Simulation summary

TiSSe, freestanding sheet, uniaxial strain ε$_{yy}$ = +1.2%, y in-plane and ⊥ shortest lattice vector by revPBE → strain-induced change in total energy 1.044 meV atom⁻¹, uniaxial stress (tension positive) 0.776 N/m
orthorhombic ordered Hf$_{0.5}$Ti$_{0.5}$Si (Pmc2$_{1}$, #26) by PBEsol → cell parameter a 3.697 Å, unit-cell edge length b 5.107 Å, length of lattice vector c 6.683 Å, density ρ 7.438 g/cm^3, mean nearest-neighbor separation 2.521 Å, shortest Hf–neighbor distance in the first coordination shell 2.612 Å
rhombohedral GePb$_{2}$C$_{2}$ (R3m, #160), P = 1.5 GPa by rVV10 → average volume per atom 21.8 A^3/atom
cubic perovskite barium titanium oxide, -0.8% uniaxial deformation along [110] by PBE → average volume per atom 13.0 A^3/atom [measured: unstrained BaTiO3 (Pm-3m): volume 12.86 Å³/atom (diffraction)]
Au2ZnSnS4 (I-42m) by PET-MAD-S 1.6 (machine-learned potential) → formation enthalpy -0.33 eV atom⁻¹
BeGeAs2 (R3m) by PBE+D3 → computed energy band gap 0.00 eV
hexagonal ordered W$_{0.5}$Mo$_{0.5}$SeTe (P$\bar{6}$m2, #187), ε$_{biax}$ = -1.2% in the (0001) plane by PBEsol0 → computed energy band gap 1.58 eV
LiCoF4 (P21/c), -2% uniaxial strain along [010] by PBE → highest spin magnetic moment among all atomic sites 3.014 Bohr magnetons, strain-induced change in total energy 0.872 meV atom⁻¹, uniaxial tensile stress (negative in compression) -0.930 GPa [measured: unstrained LiCoF4 (P21/c): ordered moment 3.62 μB (for Co, 2 K, neutron powder diffraction)]